First-principles data

[DFT-r2SCAN] In₂AlN₂As [P3m1, no. 156], +2% biaxial strain in the (0001) plane: a-axis lattice constant = 3.720 Å, c = 18.00 Å, ρ = 5.535 g/cm³, avg. NN distance rNN = 2.126 Å, smallest first-neighbour distance of arsenic = 2.363 Å, maximum distance from As to its first-shell neighbors = 2.675 Å
[DFT-r2SCAN] HfTiRhAu₃ [P4mm, no. 99]: a-axis lattice constant = 3.435 Å, c = 8.635 Å, ρ = 15.00 g/cm³, avg. NN distance rNN = 2.774 Å
[HSE06+D3] C₉H₁₀N₂ [P2₁, no. 4]: a-axis lattice constant = 5.952 Å, b = 7.329 Å, c = 8.970 Å, ρ = 1.261 g/cm³, avg. NN distance rNN = 1.095 Å, angle β between the conventional lattice vectors a and c = 100.1 degrees; vs expt.: a = 6.048, b = 7.312, c = 9.024 Å (single crystal, 153 K, single-crystal X-ray diffraction, on the paper's own axes)
[DFT-r2SCAN] ordered Mg₀.₅Hg₀.₅SnTe₂ [P2/m, no. 10]: a-axis lattice constant = 7.608 Å, b = 4.358 Å, c = 7.710 Å, ρ = 6.758 g/cm³, avg. NN distance rNN = 3.053 Å, angle β between the conventional lattice vectors a and c = 110.8 degrees
[DFT-r2SCAN] double perovskite Ca₂MgWO₆: a-axis lattice constant = 5.414 Å, b = 5.562 Å, c = 9.412 Å, ρ = 5.495 g/cm³, avg. NN distance rNN = 2.022 Å, angle β between the conventional lattice vectors a and c = 125.0 degrees; vs expt.: a = 5.413, b = 5.54 Å (powder XRD, on the paper's own axes)
[DFT-r2SCAN] SrTiN2O8 [C2/c], -1.2% biaxial strain in the (100) plane: a-axis lattice constant = 16.35 Å, b = 4.767 Å, c = 7.678 Å, ρ = 3.554 g/cm³, avg. NN distance rNN = 1.501 Å, smallest first-neighbour distance of strontium = 2.527 Å
[DFT-r2SCAN] Zr₅BSn₃ [P6₃/mcm, no. 193], +0.5% uniaxial strain along [1-100]: a-axis lattice constant = 8.581 Å, c = 5.825 Å, ρ = 7.381 g/cm³, avg. NN distance rNN = 2.721 Å, smallest first-neighbour distance of tin = 2.967 Å, maximum distance from Sn to its first-shell neighbors = 3.719 Å
[DFT-r2SCAN] Cu₂CdGeS₂Te₂ [Ama2, no. 40]: a-axis lattice constant = 8.030 Å, b = 8.315 Å, c = 11.52 Å, ρ = 5.452 g/cm³, avg. NN distance rNN = 2.420 Å, smallest first-neighbour distance of germanium = 2.332 Å